Simulation summary

Within HSE06 hybrid DFT, orthorhombic NiY2BaO5 (Immm) is found to have a calculated direct gap Eg^dir of 3.85 eV. In experiments on NiY2BaO5 (Immm), the band gap is 2.3 eV (photoemission and inverse photoemission).
trigonal AlCaNaF6 (P321) was studied in HSE06 hybrid DFT, where its calculated direct gap Eg^dir equals 9.60 eV.
Within HSE06 hybrid DFT, orthorhombic Al2Ba3N4 (Pnna) is found to have a calculated direct gap Eg^dir of 2.72 eV.
Within HSE06 hybrid DFT, orthorhombic K3Sb2Cl9 (Pnma) is found to have a calculated direct gap Eg^dir of 3.59 eV.
tetragonal Sn2CdMgP4 (I-4) was studied in HSE06 hybrid DFT, where its calculated direct gap Eg^dir equals 1.72 eV.
LaNiB3O7 (Cmme) was studied in r²SCANh, where its calculated direct gap Eg^dir equals 4.55 eV, its calculated Eg (with SOC) equals 4.52 eV, its density equals 5.23 g/cm^3 and its decomposition energy ΔEd (compound minus competing phases) equals -30 meV atom⁻¹.
orthorhombic HgLi2SiSe4 (Pmn21) was studied in HSE06 hybrid DFT, where its calculated direct gap Eg^dir equals 2.45 eV.
rhombohedral BiLiS2 (R-3m) was studied in HSE06 hybrid DFT, where its calculated direct gap Eg^dir equals 1.99 eV.
rhombohedral CeBaO3 was studied in HSE06 hybrid DFT, where its calculated direct gap Eg^dir equals 4.13 eV. Measurements on CeBaO3 (perovskite, Pnma) find a band gap of 3.2 eV.
Within HSE06 hybrid DFT, Li2SrSiO4 (P3121) is found to have a calculated direct gap Eg^dir of 6.74 eV.
GaNbO4 (C2/m) was studied in HSE06 hybrid DFT, where its calculated direct gap Eg^dir equals 5.41 eV.
triclinic ordered As2Se0.75S2.25 (P-1) was studied in HSE06+D3, where its calculated direct gap Eg^dir equals 1.60 eV, its calculated Eg (with SOC) equals 1.51 eV, its density equals 4.37 g/cm^3 and its decomposition energy ΔEd (compound minus competing phases) equals 39 meV atom⁻¹.